Calculated properties

With GFN1-xTB (tight binding), we obtain for indium mononitride an average volume per atom of 17 Å³/atom. Experimentally, it has a volume of 15.39 Å³/atom (diffraction).

With PBEsol, we obtain for Ga4P2AsSb (space group I-4) an enthalpy of formation of -0.3 eV per atom.

Calculations on rhombohedral zinc tin nitride (space group R3m) with LDA yield a density of 6.685 g/cm³, an average nearest-neighbour interatomic distance of 2.021 Å, a length of lattice vector a of 3.355 Å, a c-axis lattice parameter of 16.21 Å and a mean Sn-site bond distance (CN = 4) of 2.075 Å.

Calculations on GaBN2 (space group Pmm2) (at 3 GPa) with r2SCAN+rVV10 yield a longest N bond length in the first coordination shell of 1.550 Å and a volumetric strain of -5.929 %.

With rev-vdW-DF2, we obtain for monoclinic CrMnP₂S₆ (space group C2) (+1% biaxial strain in the (001) plane) a maximum local spin moment of 3.955 μ_B, a strain energy per atom of 1.621 meV/atom and a mean in-plane stress (negative in compression) of 1.491 GPa.

Calculations on rhombohedral InGaPAs (space group R3m) (+0.75% biaxial strain in the (0001) plane) with MACE-MPA-0 (machine-learned potential) yield a wavenumber of the lowest-lying optical phonon at the Brillouin zone centre (negative if imaginary) of 58.96 1/cm.

Calculations on tetragonal In₅PAs₄ (space group I4̄) (+2% biaxial strain in the (001) plane, other dimensions held) with PBEsol yield an average nearest-neighbour interatomic distance of 2.628 Å, a minimum first-shell coordination distance d_min of As of 2.665 Å and a longest As bond length in the first coordination shell of 2.671 Å.

With r²SCAN, we obtain for orthorhombic Zr₃N₂O₃ (space group Cmc2₁) (-2.25% biaxial strain in the (001) plane) (remark: doubtful) a strain energy per atom of 18.14 meV/atom.

Calculations on Sn3SiO8 (space group Immm) with MACE-MPA-0 (machine-learned potential) yield an average volume per atom of 11 Å³/atom.

Calculations on trigonal Sn₂GeSe₆ (space group P3̄1m) (at 3 GPa) with PBE+D3(BJ) (remark: without LO-TO splitting) yield a highest optical phonon frequency at Γ of 253 1/cm.

Calculations on Ti₄AlN₃ MAX phase (+1% biaxial strain in the (0001) plane) with GFN1-xTB (tight binding) yield an average volume per atom of 10 Å³/atom. When unstrained Ti4AlN3 (P63/mmc) is measured, the volume is 11.33 Å³/atom (diffraction).

Calculations on monoclinic barium cadmium oxide Ba₂CdO₃ (space group C2/c) with PBE0@PBE yield a calculated VBM–CBM gap of 4.3 eV.

Calculations on orthorhombic barium gadolinium silver telluride BaGdAgTe₃ (space group Cmcm) with PBE+U yield a length of lattice vector a of 4.555 Å, a lattice constant b of 15.17 Å and a c-axis lattice parameter of 11.58 Å.

With LDA, we obtain for orthorhombic tritungsten carbide (space group Pnma) (-0.8% biaxial strain in the (010) plane) a calculated VBM–CBM gap of 0.0 eV.

Calculations on tetragonal cadmium tin magnesium oxide Cd₃Sn₂MgO₆ (space group P4mm) with LDA yield an enthalpy of formation of -1.2 eV per atom.

With PBEsol, we obtain for wurtzite CdS (space group P63mc) a hole conductivity effective mass (directional harmonic mean) of 0.325 m0. As measured, CdS (P63mc) has a hole mass of 0.8 m_e (300 K).

Calculations on tetragonal GeBiGaS₄ (space group I4̄m2) with LDA (remark: doubtful) yield a DOS near EF (about ±0.2 eV) of 0.116 states/eV per atom.

With r²SCAN, we obtain for monoclinic SnGe₂Si₂ (space group Cm) an enthalpy of formation of 0.1 eV per atom.

With PBE+D3(BJ), we obtain for monoclinic TiSSe (space group C2/m) a density of 4.546 g/cm³, an average nearest-neighbour interatomic distance of 2.445 Å, a length of lattice vector a of 12.86 Å, a lattice constant b of 3.414 Å, a c-axis lattice parameter of 5.927 Å and a conventional-cell β of 116.8 degrees.

Calculations on tetragonal Li₄SrSe₂I₂ (space group P4/mmm) with LAK yield a CBM effective mass of 0.55 m0.

With GW (G0W0 from PBEsol), we obtain for Al3PAsSb (space group Imm2) a calculated VBM–CBM gap of 1.7 eV.

With PBE, we obtain for NiAs-type SnCu (space group P6₃/mmc) (+2.25% uniaxial strain along [0001]) a DOS near EF (about ±0.2 eV) of 0.344 states/eV per atom, a mean magnitude of the group velocity on the Fermi surface of 10.87 10⁵ m/s and a longitudinal stress in uniaxial tension (+) or compression (−) of 2.598 GPa.

Calculations on rhombohedral indium gallium sulfide In₃GaS₆ (space group R3) (-3% biaxial strain in the (0001) plane) with revTPSS yield a CBM effective mass of 0.09 m0.

Calculations on orthorhombic Pd-Au-Sn compound Pd₃Au₃Sn₂ (space group Pmm2) (at 12 GPa) with PBE yield a DOS near EF (about ±0.2 eV) of 0.367 states/eV per atom.

With PET-OMat-S (machine-learned potential), we obtain for orthorhombic SrTiO₂Se (space group Pmm2) (at 5 GPa) an average volume per atom of 17 Å³/atom.

Calculations on rhombohedral scandium indium nitride Sc₄InN₅ (space group R3̄m) with LAK yield a CBM effective mass of 0.44 m0.

With PET-OMAD-S (machine-learned potential), we obtain for trigonal Ge₅Si (space group P3̄m1) (-3% biaxial strain in the (0001) plane, other dimensions held) a wavenumber of the lowest-lying optical phonon at the Brillouin zone centre (negative if imaginary) of 37.50 1/cm.

With PET-MAD-S 1.6 (machine-learned potential), we obtain for cubic yttrium indium gallium carbide Y₆InGaC₂ (space group Fm3̄m) (remark: without LO-TO splitting) a highest optical phonon frequency at Γ of 522 1/cm.

With SevenNet-l3i5 (machine-learned potential), we obtain for In4GaSbAs4 (space group I4mm) an enthalpy of formation of 0.0 eV per atom.

Calculations on tetragonal Ge₅S₂SeTe₂ (space group I4mm) with PBE yield a density of 5.173 g/cm³, an average nearest-neighbour interatomic distance of 2.614 Å, a length of lattice vector a of 4.068 Å, a c-axis lattice parameter of 29.55 Å and a mean first-shell distance ⟨R⟩ for the Ge site of 2.867 Å.

With PBEsol0, we obtain for monoclinic magnesium yttrium vanadium oxide Mg₂YVO₆ (space group Cc) a calculated minimum direct band gap of 4.351 eV.

With PBEsol, we obtain for orthorhombic SiGe (space group Pmma) (+2% biaxial strain in the (010) plane) a strain energy per atom of 9.574 meV/atom and a mean in-plane stress (negative in compression) of 3.410 GPa.